Simulation summary

Crystal; Space group; Case; Theory; Remark; Result; measured
BaRhAl2; R-3m; -; r2SCAN; -; "mass per unit volume 4.947 g/cc; mean nearest-neighbor separation 2.781 Å; cell length a 4.319 Å; c-axis lattice parameter 18.34 Å; ⟨dNN⟩ (Rh site, 6-fold coordination) 2.536 Å"; -
Nb3C2; R3m; -; PBEsol; -; "DOS within ~0.2 eV of EF 0.570 states/eV per atom; polycrystalline shear modulus in the Voigt-Reuss-Hill approximation 105.4 GPa; Hill-averaged Young's modulus 276.9 GPa; C11 437.2 GPa; C12 123.9 GPa; C13 171.7 GPa"; -
HgCd2SSe2; P3m1; -; HSE06; -; "computed lowest direct bandgap 0.882 eV; harmonic mean of the directional hole effective masses 0.208 m_e"; -
Al2Mg2CaSe6; P1; -; PBEsol; without LO-TO splitting; maximum zone-center phonon frequency (no LO-TO splitting) 376 1/cm; -
PbSn2Si; C2/m; -; LDA; -; ΔEf 0.20 eV atom⁻¹; -
ordered HfSe1.5Te0.5; Cm; at 2 GPa; rev-vdW-DF2; -; DOS within ~0.2 eV of EF 0.113 states/eV per atom; -
InLiNa2Br6; R3; -; PBEsol; doubtful; harmonic mean of the directional hole effective masses 1.518 m_e; -
ordered Si0.5Ge0.5; Imm2; at 0.5 GPa; PET-OMat-S (machine-learned potential); -; average volume per atom 23.0 Å3/atom; -
pyrite-type SiN2; -; (001) biaxial strain, ε = -1.2%; HSE06; -; computed band-gap energy 6.88 eV; -
Ge4PbC3; P3m1; -; MACE-MPA-0 (machine-learned potential); -; ΔEf 0.76 eV atom⁻¹; -
Mg2CaSb2; P-3m1; -; PET-OMAD-S (machine-learned potential); -; average volume per atom 27.7 Å3/atom; volume = 28.51 Å³/atom (diffraction)
Ga4CdP4Se; R3m; uniaxial strain ∥ [0001]: +1%; HSE06; -; computed band-gap energy 2.08 eV; -
SnCs2P2; Ibam; -; r2SCAN; -; "lowest optical phonon frequency at Γ (imaginary shown as negative) 37.27 1/cm; ⟨ε∞⟩ 5.258; directionally averaged long-wavelength refractive index 2.293"; -
RuNbWTa; F-43m; -; PBEsol; -; "DOS within ~0.2 eV of EF 0.568 states/eV per atom; polycrystalline shear modulus in the Voigt-Reuss-Hill approximation 120.6 GPa; Hill-averaged Young's modulus 314.2 GPa; C11 464.7 GPa; C12 164.9 GPa; C44 104.3 GPa"; -
BaHfV2O8; P-3m1; -; BEEF-vdW; -; average volume per atom 17.2 Å3/atom; -
ZnHg2BeTe4; R3m; (10-10) biaxial strain, ε = +2.4%; r2SCAN; -; out-of-plane strain ε⊥ for the (10-10) orientation -2.096 %; -
Ti3MoC3N; Amm2; -; r2SCAN+D3(BJ)-ATM+SOC; -; average volume per atom 9.9 Å3/atom; -
PdZrGeSi; Pmn2_1; -; HSE12; -; DOS within ~0.2 eV of EF 0.143 states/eV per atom; -
TaCa2NaO5; Immm; -; CAM-B3LYP; -; "computed lowest direct bandgap 8.072 eV; polycrystalline shear modulus in the Voigt-Reuss-Hill approximation 48.38 GPa; Hill-averaged Young's modulus 128.2 GPa; polycrystalline Poisson's ratio ν (Hill average) 0.325; longitudinal wave velocity of the polycrystalline aggregate 6.247 km s⁻¹; vt (polycrystal) 3.182 km s⁻¹"; -
AgMgTi4Zr6; I4/mmm; -; PBEsol; -; computed band-gap energy 0.00 eV; -
wurtz-stannite CdAg2SiS4; -; under biaxial strain of +2.4% in the (010) plane, other dimensions fixed; r2SCAN+D3(BJ)+SOC; -; "E(ε) − E(0) 10.35 meV/atom; mean in-plane stress σ∥ (positive = tensile) 3.039 GPa"; -
ordered ZnSiP0.5As1.5; C2; (001) biaxial strain, ε = +1%; PBEsol; -; lowest optical phonon frequency at Γ (imaginary shown as negative) 78.89 1/cm; -
Sn4PdCo2; R-3m; under biaxial strain of +2.25% in the (0001) plane, other dimensions fixed; HSE03; -; "DOS within ~0.2 eV of EF 0.471 states/eV per atom; E(ε) − E(0) 14.85 meV/atom; mean in-plane stress σ∥ (positive = tensile) 5.288 GPa"; -
HgCs2Se; Fm-3m; -; PBEsol; without LO-TO splitting; maximum zone-center phonon frequency (no LO-TO splitting) 80 1/cm; -
MoVTa10; I4/mmm; -; PBEsol; -; "longitudinal wave velocity of the polycrystalline aggregate 4.364 km s⁻¹; vt (polycrystal) 2.083 km s⁻¹; θD from elastic constants 270.8 K"; -
Zn2LaCaAs2; P-3m1; -; PBEsol; -; "C44 45.88 GPa; Drude plasma energy ħω_p averaged over directions 3.186 eV; in-plane Drude plasma frequency 3.293 eV; Drude ħω_p (c-axis component) 2.960 eV; ⟨ρλ⟩ (orientational average) 18.14 10⁻¹⁶ Ω m²; bulk resistivity × MFP, basal plane 18.42 10⁻¹⁶ Ω m²"; -
Zr2Hf2C; P-3m1; -; r2SCAN; without LO-TO splitting; maximum zone-center phonon frequency (no LO-TO splitting) 561 1/cm; -
BaBi2S3O3; Cm; -; HSE06; doubtful: the cell and its end members may not have kept one structure; enthalpy of mixing ΔH_mix from the P-31m end members BaBi2O6 and BaBi2S6 1.429 meV/atom; -
Mg2SrH6; P-31m; -; r2SCAN; -; average volume per atom 13.0 Å3/atom; -
ordered Sc0.6Al0.4N; R-3m; (0001) biaxial strain, ε = +2%; PBEsol; -; "E(ε) − E(0) 13.12 meV/atom; mean in-plane stress σ∥ (positive = tensile) 10.14 GPa"; -
Hg4Mg2TeSe5; Cm; -; PBEsol; -; "vt (polycrystal) 1.432 km s⁻¹; θD from elastic constants 156.7 K"; -
TiV2Si2C5; P3m1; -; HSE06; -; DOS within ~0.2 eV of EF 0.290 states/eV per atom; -